Computed values

As measured, Ge (Fd-3m) has a bulk modulus of 77.2 GPa (diamond, 298 K). r2SCAN meta-GGA predicts that diamond-cubic Ge (space group Fd-3m) has a bulk modulus of 73 GPa.
PET-MAD-S 1.6 (machine-learned potential) predicts that YScN₂ (space group No. 123) has an elastic constant C44 of 138.3 GPa, a Poisson's ratio (Hill average) of 0.172, a longitudinal speed of sound in a polycrystal of 8.186 km/s, a transverse speed of sound in a polycrystal of 5.152 km/s and an elastic Debye temperature of 715.5 K.
DFT (PBEsol) gives NaMgAlO3 (space group C2/c) an energy of formation of -2.3 eV per atom.
PET-OMAD-S (machine-learned potential) predicts that Pb₂ZrSnO₆ (space group No. 99) (-1.2% uniaxial strain along [001]) has a volume of 14 Å³ per atom.
rev-vdW-DF2 predicts that TiMoSe₂Te₂ (space group No. 187) has a volume of 23 Å³ per atom.
DFT (PBE) gives SiC (space group No. 187) a density of states within about 0.2 eV of the Fermi level of 0.285 states/eV per atom, a mean Fermi velocity of 10.77 10⁵ m/s and an energy relative to the P3m1 structure of 1078 meV/atom.
DFT (PBE) predicts that Ga₃AlPAs₃ (space group No. 38) (-1.6% uniaxial strain along [010]) has a lattice constant a of 4.023 Å, a lattice constant b of 7.911 Å, a lattice constant c of 11.43 Å, a density of 4.489 g/cm³, a mean distance to the nearest neighbour of 2.427 Å and a shortest distance from Al to its first shell of neighbours of 2.444 Å.
DFT (PBEsol) gives arsenopyrite FeAsS (+1% biaxial strain in the (100) plane) a mean electron mass of 2.84 electron masses.
DFT (PBE) predicts that NaMgAs (space group No. 129) (-1.5% uniaxial strain along [001]) (remark: without LO-TO splitting) has a top optical phonon of 304 cm⁻¹.
r2SCAN meta-GGA predicts that Mg₂Zn₃O₅ (space group No. 44) (-3% biaxial strain in the (010) plane) has a lattice constant a of 3.132 Å, a lattice constant b of 16.56 Å, a lattice constant c of 4.421 Å, a density of 4.704 g/cm³, a mean distance to the nearest neighbour of 1.947 Å and a shortest distance from Mg to its first shell of neighbours of 1.935 Å.
DFT (PBEsol) predicts that PbZnSe₂ (space group No. 166) (-1.2% biaxial strain in the (0001) plane) has a lowest optical phonon at the zone centre (negative if imaginary) of 29.56 cm⁻¹.
r2SCANh gives MnNBr (space group No. 187) (at 4 GPa) (remark: not the ground state) a net moment of 1.3 μB per atom.
As measured, RhSi (P21/c) has a = 4.589, b = 4.573, c = 5.524 Å (powder, on the paper's own axes). As measured, unstrained RhSi (B20, P213) has a density of 8.5 g/cm³ (X-ray density). DFT (PBE) gives RhSi (space group P21/c) (-2.4% uniaxial strain along [001]) a lattice constant a of 4.637 Å, a lattice constant b of 4.643 Å, a lattice constant c of 5.501 Å, a density of 8.120 g/cm³, a mean distance to the nearest neighbour of 2.414 Å and a shortest distance from Si to its first shell of neighbours of 2.414 Å.
rev-vdW-DF2 gives Sn₂PbSi (space group No. 160) an energy of formation of 0.3 eV per atom.
LAK predicts that Pb2ZrRuO6 (space group R3m) has a theoretical band gap of 0.0 eV.
GFN1-xTB (tight binding) predicts that MoNbS₄ (space group No. 187) (remark: without LO-TO splitting) has a top optical phonon of 398 cm⁻¹.
optB88-vdW predicts that Hf₂Zr₂N₃ (space group No. 160) (remark: doubtful: it includes the strain energy of another functional's geometry) has an energy of formation of -1.7 eV per atom.
r2SCAN+D3(BJ) gives In₈Te₃Se₃S₂ (space group No. 6) (+2% biaxial strain in the (001) plane, other dimensions held) an energy relative to the unstrained cell of 6.315 meV/atom and a mean in-plane stress, positive in tension of 1.596 GPa.
DFT (PBEsol) gives CdMn2ZnTe4 (space group Cm) (+1% biaxial strain in the (001) plane) a volume of 31 Å³ per atom.
HSE06+D3(BJ) predicts that a sheet of LiCuBr2 has an ionization potential of 6.8 eV.
PET-MAD-S 1.6 (machine-learned potential) predicts that InHgAsS₃ (space group No. 9) has an energy of formation of -0.2 eV per atom.
DFT (PBE) gives Ta₂MoHg (space group No. 225) (at 4 GPa) a volume of 18 Å³ per atom.
r2SCAN meta-GGA predicts that SrPbTi₂O₆ (space group No. 123) (at 6 GPa) has a volume of 12 Å³ per atom.
PW91 gives ScPdZnAl (space group No. 216) a lowest optical phonon at the zone centre (negative if imaginary) of 110.7 cm⁻¹.